Simulation summary

At the PBEsol+U level, YNi2TaO6 (R3) shows a maximum spin magnetic moment on a single atom of 1.766 μ_B.
Experiment gives unstrained Bi2Se3 (Pnma) a volume of 28.11 Å³/atom (diffraction). According to MACE-MPA-0 (machine-learned potential), orthorhombic Bi2Se3 (Pnma) (ε_biax = +0.75% in the (001) plane) has a mean atomic volume of 30.3 Å3/atom.
At the SCAN level, NaCl-type SrS shows an electron band mass of 0.42 m₀.
At the DFT (r2SCAN) level, Ag3HfF7 (Cm) (+2.4% uniaxial strain along [100]) shows an energy relative to the unstrained structure of 0.865 meV atom⁻¹ and a uniaxial stress σ (positive in tension) of 0.833 GPa.
At the DFT (PBEsol) level, WAg2Co (Cmcm) shows a theoretical density of 12.84 g/cm³, an average nearest-neighbor distance of 2.509 angstrom, a lattice parameter a of 5.124 angstrom, a length of lattice vector b of 10.73 angstrom, a c-axis lattice parameter of 4.312 angstrom and an average nearest-neighbor distance at the 12-coordinate Ag site of 2.805 angstrom.
According to optB88-vdW, CaTl2Se2O8 (R-3m) has a computed lowest direct band-gap energy E_dir of 4.149 eV.
According to DFT (LDA), Mg2MnSe3 (Imm2) (at 4 GPa) has a mean atomic volume of 23.1 Å3/atom.
According to hybrid DFT (HSE06), HfRuGe (P-6m2) has a Debye temperature from elastic constants of 282.6 K.
At the PET-OMat-S (machine-learned potential) level, MgMnRu4Ga2 (P4/mmm) (P4/mmm site ordering, fraction of unlike pairs = 33%) shows a mean atomic volume of 13.9 Å3/atom.
According to HSE06+D3(BJ), Hf3TiS4Se4 (P-3m1) (+1.5% (0001) biaxial strain, out-of-plane dimension fixed) has a computed lowest direct band-gap energy E_dir of 0.889 eV.
According to MS-B86bl, Ti5Pt3 (P-4m2) has a computed E_g of 0.00 eV.
At the HISS level, RhCo6Pt (P-6m2) shows a computed E_g of 0.00 eV.
According to DFT (PBEsol), MgCdZn2Te4 (Amm2) has a mean atomic volume of 30.8 Å3/atom.
At the DFT (PBEsol) level, Sc3Ni2Ag (P4/mmm) (on the lattice of Sc3Pd2Ag) shows a C33 of 114.7 GPa, a C44 of 33.01 GPa, a Poisson's ratio (Voigt–Reuss–Hill average) of 0.296, an aggregate compressional wave velocity V_P of 4.627 km/s, a transverse acoustic velocity v_T in polycrystalline form of 2.489 km/s and a Debye temperature from elastic constants of 315.2 K.
According to DFT (r2SCAN), Sc4CoAg3 (P4/mmm) (uniaxial ε_[001] = +3.6%, ε_⊥ = 0) has a DOS near E_F (about ±0.2 eV) of 0.696 states/eV per atom, a spin polarization ratio near the Fermi energy of 5.80 % and a maximum spin magnetic moment on a single atom of 1.457 μ_B.
At the PBEsol+DMFT level, Fe3In (Pm-3n) shows a computed E_g of 0.00 eV.